First-principles data

Task: estimate the PBE0@PBE result for the (11-20) surface of BaHgO2 (R-3m) (6.3 Å film).
Answer: calculated smallest direct gap 4.365 eV

Task: estimate the HSE06@PBE result for a (110) slab of orthorhombic Ge2 N2 O1 (Cmc2_1, #36) (14.8-Å-thick slab).
Answer: calculated smallest direct gap 3.541 eV

Task: estimate the HSE06@PBE result for a (11-20) slab of trigonal Al1 As3 Ga1 In1 (P3m1, #156) (4.2-Å-thick slab).
Answer: calculated smallest direct gap 2.455 eV

Q: What does HSE06@PBE give for a 2D slab of orthorhombic ordered MoSe1.5Te0.5 (Pmc2_1, #26) (2-layer slab)?
A: The calculated smallest direct gap is 1.419 eV.
In the lab, MoSe1.5Te0.5 (alloy, P63/mmc) shows an optical gap of 1.42 eV (1 layer, photoluminescence peak).